Simulation summary

1. rhombohedral AlNiBi₂O₆ (R3): r2SCAN+U nearest neighbours (Al–O) 1.87 Å, nearest neighbours (Ni–O) 2.04 Å, nearest neighbours (Bi–O) 2.26 Å
2. C16H24MgN2O8 (P-1): r2SCAN+rVV10 electrons per atom (filled shells, N 2p) 3.6, band centre from the valence band top (filled shells, N 2p) -3.41 eV, electrons per atom (filled shells, H 1s) 0.7, band centre from the valence band top (filled shells, H 1s) -5.49 eV, electrons per atom (filled shells, C 2p) 2.7, band centre from the valence band top (filled shells, C 2p) -4.45 eV
3. hexagonal AlInCa (P-6m2): DFT (r2SCAN) mean Bader basin volume (Ca) 14.9 Å³, mean Bader basin volume (In) 36.1 Å³, mean Bader basin volume (Al) 23.1 Å³
4. defect chalcopyrite Ga₂MnSe₄: GW (G0W0@r2SCAN) calculated band gap 3.05 eV [expt.: band gap 2.5 eV (single crystal, 298 K, optical absorption edge)]
5. trigonal HgNbZrC (P-3m1): DFT (r2SCAN) quadrupole coupling size (Nb) 35.1 MHz, highest NQR line (Nb) 5.85 MHz
6. BaSbTe2F (P4/nmm): r2SCAN+rVV10 quadrupole coupling size (Sb) 121 MHz, highest NQR line (Sb) 36.2 MHz, field gradient Vzz (F) 0.39 ×10²¹ V/m², field gradient's asymmetry (F) 0.00
7. CsCeIn2I6 (R3): r2SCAN+U shifted to the HSE06 gap onset of direct absorption at 1 per μm 3.28 eV, calculated onset above band gap 0.42 eV, onset of direct absorption at 10 per μm 4.42 eV, direct absorption at 589 nm 0.00 per μm, efficiency of an ideal solar cell 0.5 μm thick by direct absorption 1.4 %
8. orthorhombic AlAu₂La (Pnma): DFT (r2SCAN) permittivity at 633 nm (ε1) -3.3, permittivity at 633 nm (ε2) 19
9. monoclinic MnBa₂Si₂O₇ (C2/c): hybrid DFT (HSE06) sizes of the largest moments within atomic spheres (Mn) 4.06 μB [expt.: MnBa2Si2O7 (P-421m): ordered moment 4.1 μB (powder, for Mn, neutron diffraction at 0.53 TN)]
10. rhombohedral In₂Pd₃Ti₂ (R-3m): DFT (r2SCAN) mean interband ε2 from 800 to 2500 nm 37
11. orthorhombic Pt₃Rh₃Ti₂ (Pmmm): DFT (r2SCAN) elastic constant (C11) 406 GPa, elastic constant (C12) 186 GPa, elastic constant (C13) 190 GPa, elastic constant (C22) 403 GPa, elastic constant (C23) 188 GPa, elastic constant (C33) 406 GPa
12. YPd4Ga2Al (R-3m): DFT (r2SCAN) calculated band gap 0.00 eV
13. trigonal MnGeTeO₆ (P312): r2SCAN+U magnetic moment 0.00 μB/atom
14. orthorhombic CrI₂: r2SCAN+U+rVV10 formation energy -0.57 eV/atom [expt.: formation enthalpy -159 kJ/mol (orthorhombic)]
15. monoclinic LiCuSO₅H (P2₁/m): r2SCAN+U magnetisation 0.12 T
16. Mg4ZnIn3 (P4/mmm): DFT (r2SCAN) volume 21.4 Å³/atom
17. monoclinic NiSr₂F₇ (P2₁/c): r2SCAN+U shifted to the HSE06 gap onset of direct absorption at 1 per μm 3.34 eV, calculated onset above band gap 0.04 eV, onset of direct absorption at 10 per μm 4.95 eV, direct absorption at 589 nm 0.00 per μm, efficiency of an ideal solar cell 0.5 μm thick by direct absorption 1.4 %
18. trigonal ZrHf₃Sb₂P₂ (P3m1), antimony-121 Mössbauer spectra: DFT (r2SCAN) mean isomer shift against InSb 1.52 mm/s
19. cubic HgY₂S₄ (Fd-3m): r2SCAN+rVV10 nearest neighbours (Hg–S) 2.57 Å, nearest neighbours (Y–S) 2.73 Å
20. tetragonal ZnMg₄Sr₅ (P4/mmm): DFT (r2SCAN) plasma frequency 4.16 eV, rms Fermi velocity 5.35 ×10⁵ m/s, resistivity times mean free path 16.8 ×10⁻¹⁶ Ω m², lowest plasma frequency 4.15 eV, highest plasma frequency 4.18 eV, resistivity times mean free path along best axis 16.7 ×10⁻¹⁶ Ω m²
21. orthorhombic CrCdTlF₆ (Imma): r2SCAN+U quadrupole coupling size (Cr) 13.9 MHz, highest NQR line (Cr) 6.95 MHz
22. RhPtGa2 (P4/mmm): DFT (r2SCAN) electrons per atom (filled shells, Ga 4p) 2.1, band centre from the Fermi level (filled shells, Ga 4p) -5.16 eV
23. HfCr2 (P63/mmc): DFT (r2SCAN) mean Bader charge (Hf) 1.22 e, mean Bader charge (Cr) -0.61 e
24. Sr2LaFe3O9 (P-3m1): r2SCAN+U mean Bader basin volume (Sr) 15.3 Å³, mean Bader basin volume (La) 17.3 Å³, mean Bader basin volume (Fe) 6.7 Å³, mean Bader basin volume (O) 11.8 Å³